In₅GaSe₆, sheet, +2.4% biaxial strain in its plane
functional: DFT-LDA
remark: doubtful
valence band maximum below the vacuum level: 6.0 eV

manganese monoselenide (MnSe) (R3̄m), +1% biaxial strain in the (0001) plane
functional: GGA-PBE
net magnetic moment μ: 0.0 μB/atom

lanthanum iron oxide (LaFeO₃) (Pm3̄m)
functional: optB86b-vdW
theoretical band gap E_g: 0.0 eV

SnSi₇C₅Ge₃ (Pm), -1.5% biaxial strain in the (010) plane
functional: GGA-PBEsol
lattice constant a: 6.039 angstrom
unit-cell parameter b: 3.211 angstrom
c lattice constant: 11.28 angstrom
crystal density: 4.596 g cm⁻³
mean nearest-neighbor separation: 2.007 angstrom
min. Ge–1NN distance: 2.260 angstrom

Sc2Te3, sheet
functional: GGA-PBE
E_vac − E_CBM: 4.7 eV

Mg₂CuZnO₄ (P4/mmm), on the lattice of Mg2CdZnO4
functional: HSE03
net magnetic moment μ: 0.0 μB/atom

damiaoite (PtIn₂)
functional: PET-OMat-S (machine-learned potential)
polycrystalline longitudinal sound velocity: 3.344 km/s
speed of sound (shear waves, polycrystal): 1.471 km/s
Debye temperature from elastic constants: 175.0 K

Pb₂BiTaO₆ (Pmm2)
functional: rVV10
directional harmonic mean hole mass ⟨1/m_h*⟩⁻¹: 1.397 m₀

CsPbI3 (Pm-3m), on the lattice of CsPbBr3
functional: GGA-PBEsol
single-crystal elastic constant C44: 3.85 GPa
isotropic Poisson ratio (VRH): 0.356

Ti₂CN (R3̄m)
functional: GGA-PBEsol
electronic density of states near the Fermi level (within about 0.2 eV): 0.320 states/eV per atom
mean Fermi speed: 6.131 10⁵ m/s

stannite-type copper cadmium tin selenide, at 1 GPa
functional: r²SCAN
relative volume variation: -1.561 %

monoclinic HfO2 (P21/c)
functional: GGA-PBEsol
remark: doubtful: it includes the strain energy of another functional's geometry
formation energy per atom: -3.6 eV/atom
measured: formation enthalpy = -1140 kJ/mol, or -3.93 eV/atom (monoclinic, 298 K)

Hf₂NbN₃ (P3̄m1)
functional: r2SCAN+rVV10
electronic density of states near the Fermi level (within about 0.2 eV): 0.301 states/eV per atom

ordered Mo₀.₅W₀.₅C (P3m1)
functional: GGA-PBE
density of states at the Fermi level: 0.297 states/eV per atom
mean Fermi speed: 3.210 10⁵ m/s

LiMo3S6 (P-3m1), at 3 GPa
functional: PBE+D3(BJ)
electronic density of states near the Fermi level (within about 0.2 eV): 0.534 states/eV per atom

Sr₃Bi₂O₈ (R3̄m)
functional: GGA-PBEsol
remark: doubtful
directional harmonic mean hole mass ⟨1/m_h*⟩⁻¹: 1.008 m₀

CoAgAl₂ (P4/mmm), spins ferromagnetic
functional: GGA-PBEsol
electronic density of states near the Fermi level (within about 0.4 eV): 0.380 states/eV per atom
spin polarization near the Fermi level: 0.48 %
largest on-site spin moment: 0.503 Bohr magnetons

lanthanum hexaboride (LaB₆) (Pm3̄m), at 4 GPa
functional: DFT-LDA
remark: without LO-TO splitting
top zone-centre optical mode: 1329 cm-1
measured: LaB6 (Pm-3m) at ambient pressure: highest zone-centre phonon = 1242 cm⁻¹ (A1g mode, Raman)

Pb₂FeNbO₆ (P4/mmm)
functional: GGA-PBEsol
theoretical band gap E_g: 0.0 eV
measured: PbFe0.5Nb0.5O3 (perovskite, Cm): band gap = 2.67 eV (ceramic)

InGa₃Al₂N₆ (Cm), +2% uniaxial strain along [010], other dimensions held
functional: GGA-PBEsol
mean nearest-neighbor separation: 1.942 angstrom
min. Al–1NN distance: 1.906 angstrom
d_max from Al to its first coordination shell: 1.962 angstrom

ordered Ta₀.₅Nb₀.₅Co₃ (P4/mmm), +1.6% biaxial strain in the (001) plane
functional: MACE-MPA-0 (machine-learned potential)
strain energy: 5.980 meV per atom
mean biaxial stress (tension positive): 4.701 GPa

LaCo2B2 (I4/mmm)
functional: GGA-PBEsol
formation energy per atom: -0.5 eV/atom

lithium nitrate (LiNO₃) (R3̄c), -0.5% uniaxial strain along [11-20]
functional: GGA-PBEsol
mean atomic volume: 9 Å3/atom

PdSn (Pnma), +0.5% biaxial strain in the (010) plane
functional: RPBE
electronic density of states near the Fermi level (within about 0.2 eV): 0.273 states/eV per atom
strain energy: 0.312 meV per atom
mean biaxial stress (tension positive): 0.250 GPa

GaAlPSb (R3m), +3% biaxial strain in the (10-10) plane
functional: PET-OMat-S (machine-learned potential)
remark: without LO-TO splitting
top zone-centre optical mode: 358 cm-1

Fe₃CoPtNi (P4mm)
functional: GGA-PBE
net magnetic moment μ: 1.8 μB/atom

CoNi₂B₃ (C2/m)
functional: r²SCAN
lattice constant a: 7.241 angstrom
unit-cell parameter b: 2.902 angstrom
c lattice constant: 8.912 angstrom
crystal density: 7.403 g cm⁻³
mean nearest-neighbor separation: 1.927 angstrom
conventional unit cell angle β: 90.14 deg

IrNi₂Cu₂Al₅ (Cm), -2% biaxial strain in the (001) plane
functional: GGA-PBE
d_max from Al to its first coordination shell: 3.116 angstrom
out-of-plane strain normal to (001): 1.455 %

SnGeTe2 (P4/mmm)
functional: PBEsol+SOC
remark: doubtful: it includes the strain energy of another functional's geometry
formation energy per atom: -0.1 eV/atom

TaNbO₅ (Pm)
functional: GGA-PBE
remark: doubtful
directional harmonic mean hole mass ⟨1/m_h*⟩⁻¹: 2.114 m₀

ordered Zr₀.₅Ti₀.₅Te₂, sheet, +1.2% biaxial strain in its plane
functional: GGA-PBE
strain energy: 1.831 meV per atom
mean normal membrane stress (tension positive): 0.709 N/m

TaV3C4 (P-6m2), on the lattice of TaNb3C4
functional: GGA-PBE
mean nearest-neighbor separation: 2.114 angstrom
average V-site bond length (5 nearest neighbors): 2.161 angstrom